Crystal & Space group & Theory & Cell parameter a [angstrom] & Lattice parameter b [angstrom] & Cell length c [angstrom] & Theoretical density [g/cm3] & Mean NN distance [angstrom] & Minimum atomic pair distance r$_{min}$ [angstrom] & observed \\
\hline
Co$_{2}$C & Pnnm & LDA & 4.255 & 4.287 & 2.828 & 8.361 & 1.865 & 1.865 & a = 4.447, b = 4.371, c = 2.897 Å (X-ray powder diffraction, on the paper's own axes), density 7.76 g/cm³ \\